First-principles data

r2SCAN meta-GGA run on iron pyroborate (Fe2B2O5) [P-1, no. 2] finished: μ_spin(Fe) = 3.38 μB
GGA-PBE run on hexagonal iron germanide [P6/mmm, no. 191] finished: μ_spin(Fe) = 1.53 μB [experiment: ordered moment = 1.6 μB (single crystal, for Fe, 4.2 K, single-crystal neutron diffraction)]
LAK run on FePS3 [C2/m] finished: μ_spin(Fe) = 3.53 μB [experiment: ordered moment = 4.52 μB (monoclinic layered, single crystal, for Fe, 2 K, single-crystal neutron diffraction)]
BLYP run on L21 Fe2MnSi finished: μ_spin(Fe) = 0.62 μB, μ_spin(Mn) = 2.50 μB [experiment: ordered moment = 2.3 μB (L2_1 full Heusler, for Mn, neutron diffraction)]
MS2 run on inverse Heusler CoFe2Si finished: μ_spin(Fe) = 2.62 μB, μ_spin(Co) = 1.17 μB
vdW-DF3-opt2 run on spinel FeCr2S4 [Fd-3m] finished: μ_spin(Fe) = 2.81 μB, μ_spin(Cr) = 2.49 μB [experiment: ordered moment = 4.2 μB (powder, for Fe, neutron diffraction), ordered moment = 2.9 μB (for Cr, 4.2 K, neutron powder diffraction)]
vdW-DF-cx run on FeI2 [P-3m1] finished: μ_spin(Fe) = 3.39 μB [experiment: ordered moment = 3.7 μB (for Fe)]
LAK run on Fe2Ge3 [P-4c2] finished: μ_spin(Fe) = 2.49 μB
vdW-DF2 run on rubidium iron molybdate (RbFeMo2O8) [P-3m1, no. 164] finished: μ_spin(Fe) = 3.79 μB [experiment: RbFeMo2O8 (P-3): ordered moment = 3.9 μB (for Fe, 2 K, neutron diffraction)]
revPBE+D3 run on orthorhombic yttrium orthoferrite finished: μ_spin(Fe) = 3.55 μB
BEEF-vdW run on Fe2LuO4 [R-3m, no. 166] finished: μ_spin(Fe) = 3.44 μB
r2SCAN meta-GGA run on gillespite (BaFeO10Si4) finished: μ_spin(Fe) = 3.42 μB
PBEsol with its own U and V run on o-FeLuO3, cell and ions relaxed in r2SCAN+U finished: μ_spin(Fe) = 3.88 μB [experiment: FeLuO3 (P63cm): ordered moment = 2.84 μB (for Fe, 6 K, neutron diffraction)]
GGA-PBEsol run on tetragonal diiron boride finished: μ_spin(Fe) = 1.65 μB [experiment: ordered moment = 1.9 μB (tetragonal CuAl2-type, for Fe)]
HSEsol run on filled skutterudite Fe4P12Pr (remark: 4f moments left out) finished: μ_spin(Fe) = 0.08 μB
r2SCANh run on cadmium ferrite (CdFe2O4) finished: μ_spin(Fe) = 4.02 μB